PBE gives Ba<sub>2</sub>ZrSnO<sub>6</sub> [P4/mmm] a lattice constant a of 5.939 Å, a lattice constant c of 4.231 Å, a density of 6.460 g/cm³, a mean distance to the nearest neighbour of 2.275 Å, a shortest distance from Sn to its first shell of neighbours of 2.094 Å and a longest distance from Sn to its first shell of neighbours of 2.115 Å. PBE gives HfTi<sub>3</sub>Si<sub>4</sub> [Pm] (+0.75% shear strain between [100] and [010]) a computed band gap of 0.0 eV. PBEsol predicts that SnWS<sub>5</sub> [C2] has a shortest distance from Sn to its first shell of neighbours of 2.403 Å and a longest distance from Sn to its first shell of neighbours of 2.437 Å. PBE+D3(BJ) predicts that Ta<sub>4</sub>MoS<sub>8</sub> [P-3m1] (+2.25% uniaxial strain along [0001]) has a lattice constant a of 3.277 Å, a lattice constant c of 24.55 Å, a density of 7.830 g/cm³, a mean distance to the nearest neighbour of 2.465 Å, a shortest distance from Ta to its first shell of neighbours of 2.460 Å and a longest distance from Ta to its first shell of neighbours of 2.477 Å. PBE+U predicts that Cs<sub>2</sub>LiGdCl<sub>6</sub> elpasolite has a lattice constant a of 10.68 Å. When Cs2LiGdCl6 (Fm-3m) is measured, a = 10.534 Å (elpasolite (cubic K2NaAlF6 type), powder X-ray diffraction). PBEsol predicts that Au<sub>2</sub>Cu<sub>2</sub>SnSb [I4mm] has a volume of 18 Å³ per atom. PBEsol predicts that Cu<sub>8</sub>O<sub>3</sub>S [P-42m] (+2% uniaxial strain along [110]) has a volume of 14 Å³ per atom. PBE predicts that HfTiGe<sub>2</sub>O<sub>8</sub> [I-4m2] has a volume of 11 Å³ per atom. RPBE predicts that InAu<sub>2</sub>N [P4/mmm] has a volume of 25 Å³ per atom. PBEsol predicts that perovskite KNiF3 [Pm-3m] (-0.8% biaxial strain in the (001) plane) (remark: doubtful; without LO-TO splitting) has a top optical phonon of 490 cm⁻¹. Experiment gives unstrained KNiF3 (Pm-3m) a highest zone-centre phonon of 447.5 cm⁻¹ (infrared reflectivity fit). PBEsol gives NbCu [Pm-3m] an energy of formation of 0.2 eV per atom. PBEsol gives YInN2 [R-3m] a shear modulus (Hill average) of 86.07 GPa, a Young's modulus (Hill average) of 221.3 GPa, an elastic constant C11 of 327.6 GPa, an elastic constant C12 of 110.2 GPa and an elastic constant C13 of 94.20 GPa.